Task: estimate the GGA-PBEsol result for a substitutional tantalum impurity at the niobium site (Ta_Nb) (site 1 of 3) in Hf2Nb3WN6 in #156 (8.33% Ta doping).
Answer: density of states within about 0.4 eV of the Fermi level 0.316 states/eV per atom

Q: What does DFT-LDA give for a two-dimensional structure of PbHgTe2 in #156 (3 monolayers) (remark: doubtful)?
A: The work function is 5.10 eV.

Task: estimate the vdW-DF-cx result for MoF3 in R-3c.
Answer: largest spin moment on one atom 2.313 μB
Experimentally, it has an ordered moment of 3 μB (distorted ReO3 type, for Mo).

Task: estimate the GGA-PBEsol result for a neutral fluorine self-interstitial (F_i) in aluminum trifluoride (AlF3) in #221 (32-atom simulation cell, F-rich chemical potentials).
Answer: formation energy 1.62 eV

Q: What does GGA-PBEsol give for ordered Ta0.5Nb0.5 in #166?
A: The calculated band gap is 0.00 eV.

Q: What does GGA-PBE give for a substitutional phosphorus impurity at the selenium site (P_Se) (site 1 of 4) in SiSSe in #1 (12.5% P doping)?
A: The net spin moment of the cell is 1 μB and the largest spin moment on one atom is 0.755 μB.

Q: What does GGA-PBEsol give for ordered BiSeI0.75Br0.25 in #6?
A: The formation energy is -0.54 eV/atom.

Q: What does r2SCAN meta-GGA give for a two-dimensional structure of tantalum(IV) sulfide (TaS2)?
A: The density of states within about 0.4 eV of the Fermi level is 0.427 states/eV per atom.

Task: estimate the AM05 result for Fe3NiSb7As in #6 (remark: doubtful: it includes the strain energy of another functional's geometry).
Answer: formation energy -0.13 eV/atom

Q: What does SevenNet-0 (machine-learned potential) give for a neutral Ge vacancy (site 2 of 2) in HfZrGe2O8 in I-4m2 (36-atom cell, from the pure elements)?
A: The formation energy is 10.60 eV.

Q: What does r2SCAN meta-GGA give for the (1 1 0) face of RuCoAl2 in #123 (t_film = 8.2 Å)?
A: The density of states within about 0.2 eV of the Fermi level is 0.764 states/eV per atom.

Task: estimate the SevenNet-0 (machine-learned potential) result for ZrSiN2O in #8.
Answer: bulk modulus 99 GPa

Task: estimate the r²SCAN+SOC result for a substitutional nitrogen impurity at the carbon site (N_C) (next to 6 Hf) in HfNbAlC in #164 (substituted fraction x = 1/8).
Answer: density of states within about 0.4 eV of the Fermi level 0.322 states/eV per atom

Task: estimate the revPBE result for a substitutional cadmium impurity at the germanium site (Cd_Ge) in dinickel germanide (Ni2Ge) in #194 (25% Cd doping).
Answer: density of states within about 0.4 eV of the Fermi level 0.669 states/eV per atom

Task: estimate the DFT-LDA result for ordered Hf0.5Ti0.5Si0.5Ge0.5 in #6.
Answer: calculated band gap 0.00 eV

Task: estimate the GGA-PBEsol result for the (10-10) surface of Pb3SeTe2 in P-3m1 (11.6 Å film).
Answer: mean distance to the nearest neighbour 3.002 Å, distance between the film's outermost nuclei 10.51 Å and shortest distance between two atoms 2.858 Å

Q: What does DFT-LDA give for a neutral P-on-Mo antisite in NiMoP2 in P63/mmc (32-atom cell)?
A: The density of states within about 0.4 eV of the Fermi level is 0.385 states/eV per atom.

Task: estimate the HSE06 hybrid DFT result for PbHgSSe in #156.
Answer: calculated band gap 1.13 eV

Task: estimate the PET-OMat-S+D3(BJ) (machine-learned potential) result for LaNbN2Cl2 in #160.
Answer: formation energy -1.60 eV/atom

Q: What does GGA-PBEsol give for a substitutional cobalt impurity at the iron site (Co_Fe) in Heusler TiFe2Sn (12.5% Co doping)?
A: The lattice constant a is 5.966 Å, the mean distance from the doped site to its 8 nearest neighbours is 2.584 Å and the change in volume per atom is 0.294 %.

Q: What does MEAM (force field) give for the (1 1 0) face of FeCoNi in #107 (t_film = 8.7 Å)?
A: The surface energy is 2.10 J/m2.

Task: estimate the r2SCAN meta-GGA result for copper (Cu).
Answer: volume 11.5 Å³/atom
Measurements on it find a volume of 11.81 Å³/atom (diffraction).

Task: estimate the r2SCAN meta-GGA result for the (11-20) face of Nb2CoCuSn2 in #156 (t_film = 6.5 Å).
Answer: density of states within about 0.2 eV of the Fermi level 0.755 states/eV per atom

Task: estimate the GGA-PBE result for a substitutional titanium impurity at the niobium site (Ti_Nb) in NbCo3 in #194 (substituted fraction x = 1/6) (remark: doubtful: the average over energy may be far from the value at the Fermi level itself, and can even change the other way).
Answer: density of states within about 0.4 eV of the Fermi level 1.077 states/eV per atom

Task: estimate the GGA-PBEsol result for ordered W0.5Mo0.5Ge0.5Si1.5 in #99.
Answer: formation energy -0.41 eV/atom

Q: What does GGA-PBEsol give for the (11-20) face of hexagonal tungsten mononitride in #187 (t_film = 10.0 Å) (remark: doubtful: it includes the strain energy of another functional's geometry)?
A: The surface energy is 2.09 J/m2.

Task: estimate the GGA-PBEsol result for the (010) surface of Pt5NiSi3 in Amm2 (22.5 Å film).
Answer: surface energy 1.71 J/m2

Task: estimate the GGA-PBE result for Ta substituting for W (site 2 of 2) in MgZnW2O8 in P2 (1 in 4).
Answer: lattice constant a 4.740 Å, lattice constant b 5.803 Å, lattice constant c 5.006 Å, mean distance from the doped site to its 6 nearest neighbours 2.023 Å and change in volume per atom 0.912 %

Task: estimate the GGA-PBE result for the (1 1 0) face of rock-salt sodium bromide (t_film = 8.5 Å).
Answer: ionization potential 6.09 eV

Q: What does r²SCAN+rVV10 give for Ge substituting for Al (next to 6 Al and 6 Ti) in Ti2W2AlC3 in P3m1 (16.7% Ge)?
A: The density of states within about 0.4 eV of the Fermi level is 0.296 states/eV per atom.

Q: What does HSE03 give for a neutral oxygen-site vacancy (V_O) in wulfenite (lead(II) molybdate) in #88 (periodic cell with 24 atoms)?
A: The calculated widest gap near the Fermi level is 1.444 eV, the calculated gap between filled and empty levels is 1.218 eV, the net spin moment of the cell is 2 μB and the largest spin moment on one atom is 0.744 μB.

Task: estimate the DFT-LDA result for the (11-20) surface of wurtzite CuCl in P63mc (3.8 Å film) (remark: doubtful: it includes the strain energy of another functional's geometry).
Answer: surface energy 0.21 J/m2